Simulation summary

Within HSE03, a nanosheet of ZrSn$_2$S$_6$ is found to have a computed electronic band gap of 1.58 eV.
Sn$_2$HgN$_2$ (P4mm) was studied in DFT-PBE, where its computed electronic band gap equals 0.00 eV.
Within DFT (r2SCAN), SiGe (Pmm2) is found to have a computed electronic band gap of 0.61 eV. In experiments on Si0.5Ge0.5 (alloy, amorphous), the optical gap is 1.45 eV (film, hydrogenated a-Si,Ge:H, about 50 at.% Ge, glow discharge, Tauc plot).
Within DFT (LDA), Au7Cu (C2/m) (+3% biaxial strain in the (100) plane) is found to have a computed electronic band gap of 0.00 eV.
gallium mononitride (GaN) (P-6m2) was studied in r2SCAN+D3(BJ), where its computed electronic band gap equals 0.00 eV. In experiments on GaN (wurtzite, P63mc), the band gap is 3.4 eV (optical).
Within GW (G₀W₀@LDA), rhombohedral potassium metaniobate (R3m) is found to have a computed electronic band gap of 3.59 eV.
Ga$_2$ScBN$_4$ (Cm) was studied in rSCAN, where its computed electronic band gap equals 2.50 eV.
Within PBEsol+D3(BJ), BiSbSeTe$_2$ (P2$_1$/m) (under biaxial strain of +2.4% in the (010) plane, other dimensions fixed) (remark: doubtful: the gap is so narrow that the bands may be crossed or inverted) is found to have a computed electronic band gap of 0.08 eV.
PbSiCSn (P3m1) (at 2 gigapascals) was studied in rev-vdW-DF2, where its computed electronic band gap equals 0.00 eV.
Within r2SCAN0, cubic SrTiO3 (Pm-3m) is found to have a computed electronic band gap of 4.28 eV. Experiment gives it a band gap of 3.1 eV (cubic perovskite).
SnGe$_4$Te$_5$ (Cm) (+2.4% isotropic strain within the (001) plane) was studied in DFT-PBE, where its computed electronic band gap equals 0.38 eV.
Within DFT (r2SCAN), SiC3 (Pmm2) is found to have a computed electronic band gap of 0.00 eV.
MgZnO$_2$ (P3m1) (+3.6% isotropic strain within the (0001) plane) was studied in GLLB-SC, where its computed electronic band gap equals 3.78 eV. In experiments on Mg0.5Zn0.5O (alloy), the band gap is 4.5 eV (film).
Within HSE06@PBE, a sheet of WMoO6 (+1.6% biaxial strain in its plane) is found to have a computed electronic band gap of 3.12 eV.
Cd3Mg3S5Se (Pmm2) was studied in RPBE, where its computed electronic band gap equals 0.81 eV.
Nb2CoCuSn2 (P3m1) (+1.5% uniaxial strain along [1-100]) was studied in DFT-PBEsol, where its computed electronic band gap equals 0.00 eV.
Within PBE0, Pb2SeTe (P3m1) is found to have a computed electronic band gap of 1.81 eV. In experiments on PbSe0.5Te0.5 (alloy, Fm-3m), the band gap is 0.3 eV (300 K, optical gap).
TiWO5 (I4mm) (on the lattice of SnWO5) was studied in DFT-PBE, where its computed electronic band gap equals 0.68 eV.
Cd$_5$HgTe$_6$ (C2/m) was studied in revPBE, where its computed electronic band gap equals 0.00 eV.
Within hybrid DFT (HSE06), a nanosheet of GeSnS$_2$Se$_2$ (same cell size and shape as ZrSnS$_2$Se$_2$) is found to have a computed electronic band gap of 1.07 eV.
Y$_2$ScAlN$_4$ (P2/m) was studied in TPSS, where its computed electronic band gap equals 0.30 eV.
Li$_5$BiO (F-43m) was studied in HSE06@PBE, where its computed electronic band gap equals 0.72 eV.
titanium orthosilicate (TiSiO$_4$) (Cmmm) (same cell size and shape as SnSiO$_4$) was studied in PBEsol+U, where its computed electronic band gap equals 1.33 eV.
Within DFT-PBE, Ga$_5$AlN$_6$ (Cm) is found to have a computed electronic band gap of 2.37 eV.
Within HSE06@PBE, a nanosheet of MoSSe (+3% equibiaxial in-plane strain) is found to have a computed electronic band gap of 1.45 eV.
A nanosheet of cobaltous chloride (CoCl$_2$) (uniaxial Δa/a$_0$ = -0.75%, with a the shortest lattice vector) was studied in DFT-PBE, where its computed electronic band gap equals 0.00 eV.
CsAuO (Cmcm) was studied in GW (G₀W₀@LDA), where its computed electronic band gap equals 2.54 eV.
GeSiS$_2$Se$_2$ (C2) (C2 ordered phase, 50% dissimilar pairs) was studied in optB88-vdW, where its computed electronic band gap equals 1.49 eV.
Within r2SCAN0, rhombohedral perovskite lanthanum aluminium oxide (-1% isotropic strain within the (0001) plane) is found to have a computed electronic band gap of 6.57 eV. Experimentally, unstrained LaAlO3 (perovskite, R-3c) has a band gap of 5.6 eV.
lanthanum scandium oxide (LaScO$_3$) (P3m1) (at 16 gigapascals) was studied in GW (G₀W₀@PBE), where its computed electronic band gap equals 5.51 eV. In the lab, LaScO3 (Pnma) at ambient pressure shows a band gap of 6.0 eV (onset of optical conductivity).
Within PW91, W$_3$MoC$_4$ (Amm2) is found to have a computed electronic band gap of 0.00 eV.
Within HSEsol, InGaCdO4 (R3m) is found to have a computed electronic band gap of 1.98 eV.